crystal, space group, experimental value, method, remark, calculated energy gap [eV]
orthoferrite TmFeO₃, -, -, DFT-HSE06, 4f levels left out, 3.65
InAsTe₃, R3m, -, DFT-HSE06, -, 0.42
Sc₂Ru₅B₄, Pbam, -, DFT-r2SCAN, -, 0.00
huntite-type cerium scandium borate, -, -, DFT-HSE06, -, 4.79
TaO(PO₄) (tantalum oxyphosphate), Pnma, -, DFT-r2SCAN, -, 3.56
BeO (beryllia), Fm-3m, "BeO (P63mc): band gap 10.5 eV (300 K, average over anisotropy)", DFT-HSE06, -, 10.30
LuYO3, P63/mmc, -, DFT-HSE06, -, 4.81
CoNi₄H, R-3m, -, DFT-r2SCAN, -, 0.00
calcium ferrite-type CaAl₂O₄, Pnma, -, DFT-HSE06, -, 6.76
tetragonal zircon BVO, I4₁/amd, -, DD-RSH-CAM with spin-orbit coupling, -, 4.38
Mg₂CdSeS₂, Cmc2₁, -, DFT-HSE06, -, 3.44
Ba₃SrMo₄O₁₆, P-4, -, r2SCAN+U, -, 4.39
beta-Ge3N4, P63/m, -, DFT-HSE06, -, 3.74
ilmenite-type calcium tin oxide, -, "band gap 4.4 eV (powder, optical absorption)", DD-r2SCANH with spin-orbit coupling, -, 6.17
Sr₂CuO₃Cl, P4/nmm, -, r2SCAN+U+rVV10, -, 0.22
AgCuTiTe₃, C2/m, -, DFT-r2SCAN, -, 0.20
Ba₂SnSe₂S₂, Ama2, -, r2SCAN+rVV10, -, 2.67
Sr₂AgTaO₆, P2₁/m, -, DFT-r2SCAN, -, 0.40
K₂PtC₂, P-3m1, -, DFT-HSE06, -, 1.65
CuCdGaS₃, C222₁, -, DD-r2SCANH with spin-orbit coupling, -, 2.05
ZnAl₂GeN₄, Pmn2₁, -, an optimally tuned hybrid with spin-orbit coupling, -, 4.93
LaScNi₂Si₂, P-3m1, -, DFT-r2SCAN, -, 0.00
Mg4GeSi, R-3m, -, DFT-HSE06, -, 0.53
Ba₄Nb₂WO₁₂, R-3m, -, r2SCANh, -, 3.99